First-principles data

| formula | space group | case | functional | bulk modulus [GPa] | experiment |
|---|---|---|---|---|---|
| B2 F8 Zn1 | P-3 | - | r2SCAN+rVV10 | 26 | - |
| TlSnSbO6 | P42nm | - | r2SCAN+rVV10 | 190 | - |
| Be1 Pt1 Zr1 | Pnma | - | r2SCAN | 169 | - |
| Li2 Pb1 S3 | Cmc2_1 | - | r2SCAN+rVV10 | 33 | - |
| Al4 C4 Ti1 | P-3m1 | - | PBE | 176 | - |
| As2 K1 Pt2 Y1 | P6_3/mmc | spin polarisation off | r2SCAN | 66 | - |
| Pb1 Se2 Ta1 | P-6m2 | - | r2SCAN | 66 | - |
| B1 C1 Cr3 | Cmcm | spin polarisation off | r2SCAN | 309 | - |
| PdCu2Au2 | I4/mmm | - | r2SCAN | 161 | - |
| β-V2O5 | - | - | r2SCAN+rVV10 | 66 | V2O5 (Pmmn): bulk modulus 50 GPa |
| Eu3Ga4Si2 | P-62m | - | r2SCAN | 60 | - |
| Eu1 Se4 Sr1 | P4/nbm | - | r2SCAN | 47 | - |
| NiAlCrO4 | P4122 | - | r2SCAN+U | 221 | - |
| tetragonal InTe | I4/mcm | - | r2SCAN+rVV10 | 25 | bulk modulus 28.7 GPa (high-pressure diffraction) |
| As2 Be2 Eu1 | P-3m1 | - | r2SCAN | 72 | - |
| Ca1 Fe1 O1 S1 | P6_3mc | - | r2SCAN | 77 | - |